Simulation summary

Ag2CuAl2(11-20) surface (space group R3m) (slab thickness = 7.1 Å) was studied in EAM (force field), where its surface energy per unit area equals 1.18 J/m^2. Within DFT-r2SCAN, Al substituting for Ge (site 3 of 3) in SnGe3 (space group R-3m) (4.17% Al) is found to have a cell length a of 4.169 angstrom, a cell parameter along the c axis of 41.26 angstrom, an average bond length at the dopant site (4 nearest neighbors) of 2.568 angstrom and a change in cell volume per atom of 0.132 %. An Ag_{Fe} center (site 1 of 3) in MnFe6Co7 (space group P2/m) (16.7% Ag doping) was studied in DFT-PBEsol, where its DOS within ~0.4 eV of EF equals 1.006 states/eV per atom, its spin polarization ratio near the Fermi energy equals -40.93 %, its total spin moment per cell equals 27.55 Bohr magnetons and its maximum atom-resolved spin moment equals 2.626 Bohr magnetons. Within DFT-r2SCAN, K2LiAlP2 (space group Ibam) is found to have a cell length a of 6.145 angstrom, a lattice constant b of 14.74 angstrom and a cell parameter along the c axis of 6.093 angstrom. Within HISS, CaAg2S2(11-20) surface (space group P-3m1) (slab thickness = 8.3 Å) is found to have a valence band maximum below the vacuum level of 5.49 eV. Within DFT-r2SCAN, Se substituting for Cl in ThTlTe2Cl (space group P-1) (1 in 6) is found to have a cell length a of 4.529 angstrom, a lattice constant b of 9.258 angstrom, a cell parameter along the c axis of 9.618 angstrom, an average distance from the dopant site to its nearest neighbor of 2.726 angstrom and a change in cell volume per atom of -0.537 %. Within vdW-DF-cx, a Ge_{Al} center (site 3 of 3) in Au8Al3 (space group R-3c) (1/12 substitution) (remark: doubtful: it includes the strain energy of another functional's geometry) is found to have an energy of substitution of 1.50 eV. Within WC, Ag4Al(110) surface (space group I4/m) (slab thickness = 4.5 Å) (remark: doubtful) is found to have a DOS within ~0.2 eV of EF of 0.327 states/eV per atom. Within DFT-HSE06, La2PtAs2(10-10) surface (space group P6_3/mmc) (slab thickness = 15.0 Å) is found to have a DOS within ~0.2 eV of EF of 0.161 states/eV per atom. Experiment gives U2Ru2Sn (P4/mbm) a = 7.482 Å (X-ray diffraction). U2Ru2Sn (space group P4/mbm) was studied in DFT-r2SCAN, where its cell length a equals 7.527 angstrom and its cell parameter along the c axis equals 3.466 angstrom. Experimentally, Sn3PO4F3 (R3) has an optical gap of 4.31 eV (at room temperature, by diffuse reflectance, on a powder). S substituting for O (1-fold site) in Sn3PO4F3 (space group P1) (1 in 12) was studied in r²SCAN+rVV10, where its computed widest DOS gap near the Fermi level EF equals 3.371 eV and its computed energy gap between occupied and unoccupied states equals 3.371 eV. A neutral Mg vacancy in MgCdSTe (space group I212121) (32-atom cell, from the pure elements) was studied in DFT-r2SCAN, where its energy of formation equals 4.67 eV. A Si_{Ni} center in NiO (space group R-3m) (1/14 substitution) was studied in BLYP+U, where its total spin moment per cell equals 0.000 Bohr magnetons and its maximum atom-resolved spin moment equals 1.731 Bohr magnetons. Within BEEF-vdW, a Pd_{W} center in hP12-WB2 (space group P6_3/mmc) (6.25% Pd doping) is found to have a DOS within ~0.4 eV of EF of 0.270 states/eV per atom. Within optB88-vdW, BaRh2In(11-20) surface (space group R-3m) (slab thickness = 11.5 Å) (remark: doubtful: it includes the strain energy of another functional's geometry) is found to have a surface energy per unit area of 1.04 J/m^2. LaPdAuSn2 (space group P2_1/m) was studied in DFT-PBEsol (remark: without LO-TO splitting), where its top zone-centre optical mode equals 211 cm-1.